Computed values

Compound; Symmetry; Case; Method; Remark; Calculated band gap [eV]; lab value
C18H16N2O4; P-1, no. 2; -; r2SCAN+D3(BJ); -; 2.74; -
WSeTe; P-1, no. 2; ordered C2/m structure; LDA; -; 0.00; -
Sr3BiO6; R-3, no. 148; +1% strain along [0001], no Poisson relaxation; r²SCAN; -; 0.00; -
V2Cr4C3N3; P3m1, no. 156; -; HSE06; -; 0.00; -
HgCu2SbS4; I-42m, no. 121; -; HSE06; -; 0.00; -
SnZnSeTe; P21/m, no. 11; -; LDA; -; 0.41; -
ordered Mg0.5Cd0.25Zn0.25S; P3m1, no. 156; -; DSH; -; 3.72; -
PbO2; C2/m; -; r²SCAN; doubtful: the gap is so narrow that the bands may be crossed or inverted; 0.04; PbO2 (β, P42/mnm): optical gap = 1.7 eV
U2NiCdSn2; P-6m2; -; HSE06; -; 0.00; -
GeSi5; Fmm2, no. 42; lattice parameters set to SnSi5 values; GW (G₀W₀@r2SCAN); -; 0.41; -
ScTi2As; Cmcm; on the lattice of ScZr2As; r²SCAN; -; 0.00; -
SrMg2O3; Immm; on the lattice of BaMg2O3; AM05; -; 2.97; -
antiperovskite Ba3SnO; -; -; PBE0-1/3; doubtful: the k-mesh, or the interpolation on it, may be too coarse; 0.65; -
4H-ZnS; -; under biaxial strain of +0.5% in the (11-20) plane; HSE06; -; 3.31; unstrained ZnS (4H, P63mc): band gap = 3.85 eV
MgZrAg; P4/nmm; -; LDA; -; 0.00; -
Zr2PdLi3Al2; P3m1, no. 156; lattice parameters set to Zr2PdCu3Al2 values; HSE06; -; 0.00; -
zinc-blende AlAs; F-43m, no. 216; under biaxial strain of -2% in the (001) plane; GW (G₀W₀@PBE); -; 1.89; unstrained AlAs (zinc blende, F-43m): band gap = 2.15 eV (300 K, indirect)
La3Mg4Lu; P4/mmm, no. 123; under biaxial strain of +1.5% in the (001) plane; r2SCAN+D4; -; 0.00; -
Hg2GeTe4; I-4; -; HSE06; -; 0.83; band gap = 0.4 eV (polycrystal, Goldsmid-Sharp estimate from the measured Seebeck maximum)
La2PbI2; R-3m, no. 166; -; HSE06+D3; -; 0.64; -
Se2S; P21, no. 4; under biaxial strain of -2.4% in the (001) plane; HSE06+D3; -; 2.49; -
NaSnTe2; I4/mcm, no. 140; -; vdW-DF-cx; -; 0.00; -
BaAu2; Cmmm; -; HSE06; -; 0.00; -
Ca2Co3Ag; R-3m, no. 166; -; LDA; -; 0.00; -
wurtzite-derived orthorhombic ZnSnN2; Pna21, no. 33; -; r²SCAN; -; 0.55; -
BaIn4P2; C2/m, no. 12; -; HSE06; -; 0.00; -
Sr2Hf2ZrO8; C2/m, no. 12; lattice parameters set to Ba2Hf2ZrO8 values; evGW0@PBEsol; -; 6.05; -
Zr2IrNi3Si4; P-4m2, no. 115; (001)-plane biaxial strain: +1%, cell clamped out of plane; HSE06; -; 0.00; -
CdSe; P42/mnm, no. 136; (100)-plane biaxial strain: +4.5%, cell clamped out of plane; PBE0; -; 1.80; unstrained CdSe (wurtzite, P63mc): band gap = 1.75 eV (298 K)
Mg2ZnSe2Te; Cmc21, no. 36; -; PBE0; -; 3.74; -
C4H12F4O2Te2Sn2; P-1, no. 2; -; rVV10; -; 3.07; -
AlNbO4; P21212, no. 18; under biaxial strain of +1% in the (100) plane; HSE06; -; 3.77; -